Calculated properties

Formula  Symmetry  System  Functional  Remark  Result  observed
Ca-In-Bi compound CaIn₄Bi₂  C2/m  -  BLYP  -  density of states within about 0.4 eV of the Fermi level 0.487 states/eV per atom  -
InAl₄Sb₅ (indium aluminum antimonide)  I-4  -  HSE06  -  lattice constant a 9.863 Å; lattice constant c 6.242 Å; density 4.548 g/cm³; mean distance to the nearest neighbour 2.686 Å  -
SnZn₄GeO₈  F-43m  -  DD-r2SCANH  -  calculated smallest direct gap 3.785 eV  -
Ti-Ru-Ni-Al compound TiRuNiAl  F-43m  -  r2SCAN  -  volume 13.2 Å³ per atom  -
Cu3Sc  I4/mmm  -  vdW-DF-cx  -  density of states within about 0.2 eV of the Fermi level 0.468 states/eV per atom; mean Fermi velocity 4.964 10⁵ m/s  -
PtNiCo₂Ca₄N₄  Fmmm  -  PBEsol  -  density of states within about 0.4 eV of the Fermi level 0.578 states/eV per atom; shear modulus (Hill average) 61.17 GPa; Young's modulus (Hill average) 157.0 GPa; highest zone-centre vibration of the computed cell 934.4 cm⁻¹; energy of mixing from Ca2CoNiN2 and Ca2CoPtN2 in the Pmmm structure -9.598 meV/atom; Poisson's ratio (Hill average) 0.283  -
Zn₂Al₂Se₅ (zinc aluminum selenide)  P-3m1  -  rVV10  doubtful  mean electron mass 0.28 electron masses  -
Ta-Ni-Sn compound TaNi₆Sn  P4/mmm  -  r2SCAN+rVV10  -  density of states within about 0.2 eV of the Fermi level 0.544 states/eV per atom  -
GaIn₅P₄Sb₂  C222  uniaxially strained by -0.5% along [010]  LDA  -  volume 26.8 Å³ per atom  -
CdPtSn₂O₆ (cadmium platinum tin oxide)  Cmmm  at 1.5 GPa  rev-vdW-DF2  -  volume 12.8 Å³ per atom  -
TlAu₂Sb (thallium gold antimonide)  R-3m  -  r2SCAN  -  calculated band gap 0.00 eV  -
Ba-Zn-Sn compound BaZn₂Sn  R-3m  -  r2SCAN+SOC  -  volume 27.3 Å³ per atom  -
BaCdCuAs₂ (barium cadmium copper arsenide)  I-4m2  -  WC  -  density of states within about 0.2 eV of the Fermi level 0.421 states/eV per atom  -
palladium (Pd)  Fm-3m  -  LDA  -  volume 14.2 Å³ per atom  volume = 14.71 Å³/atom (diffraction)
La₃PdAl₃Si₂ (lanthanum palladium aluminum silicide)  P-62m  -  LAK  -  density of states within about 0.2 eV of the Fermi level 0.489 states/eV per atom  -
PtPd2Si2  P4/mbm  -  r2SCAN+rVV10  -  calculated band gap 0.00 eV  -
Zn₄SeTe₃  R3m  -  LDA  -  bulk modulus 58 GPa  -
NbAuAl  P-6m2  -  HSE06  -  density of states within about 0.2 eV of the Fermi level 0.466 states/eV per atom; mean Fermi velocity 3.300 10⁵ m/s  -
Li₂SrSe₂ (lithium strontium selenide)  P-3m1  -  PBEsol  -  mean electronic relative permittivity 4.925; long-wavelength refractive index (mean over directions) 2.219; birefringence (extraordinary less ordinary index) -0.005  -
Sc-Zr-Zn compound Sc₂ZrZn  P4/mmm  -  WC  -  mean Fermi velocity 2.396 10⁵ m/s  -
Au3NbSe2STe  Cm  -  PBEsol  doubtful  static permittivity 9.9  -
Cu-Ir-Sn compound Cu₃Ir₄Sn₂  P-3m1  -  r2SCAN  -  volume 14.7 Å³ per atom  -
BaGeAs2O8  C2/m  +1% biaxial strain in the (001) plane  HSE06  -  calculated smallest direct gap 5.163 eV; energy relative to the unstrained cell 1.673 meV/atom; mean in-plane stress, positive in tension 1.873 GPa  -
Sn₃GeO₈  Pmmm  -  rigid-ion Morse (force field)  -  lowest optical phonon at the zone centre (negative if imaginary) 105.2 cm⁻¹  -
SnTiSeTe₃  P3m1  -  PBEsol+DMFT  -  largest lasting moment of a d shell in the paramagnet 0.186 μB; largest instantaneous moment of a d shell 1.550 μB; mass enhancement of the quasiparticles 1.081  -
K₂HSCl  P2₁/m  -  LDA  -  mean electron mass 0.43 electron masses  -
Ba-Sc-Sn compound BaScSn  P4/nmm  -  HSE06  -  density of states within about 0.2 eV of the Fermi level 0.884 states/eV per atom; shear modulus (Hill average) 17.05 GPa; Young's modulus (Hill average) 43.86 GPa; elastic constant C11 72.61 GPa; elastic constant C12 9.62 GPa; elastic constant C13 27.33 GPa  -
GaAl4N2As3  R3m  -  HSE06  -  calculated band gap 0.00 eV  -
Cu₂CdCl₄ (copper cadmium chloride)  P-42m  -  PBEsol  -  elastic Debye temperature 162.9 K  -
BaCaCdSe₃ (barium calcium cadmium selenide)  Cmcm  -  SevenNet-l3i5 (machine-learned potential)  -  lowest optical phonon at the zone centre (negative if imaginary) 23.05 cm⁻¹  -
Co₃Ga₂Ge (cobalt gallium germanide)  Cmmm  -  LDA  -  energy of formation -0.23 eV per atom  -
La-Lu-Ni compound La₂LuNi₂  Cmmm  -  HSE06  without LO-TO splitting  top optical phonon 146 cm⁻¹  -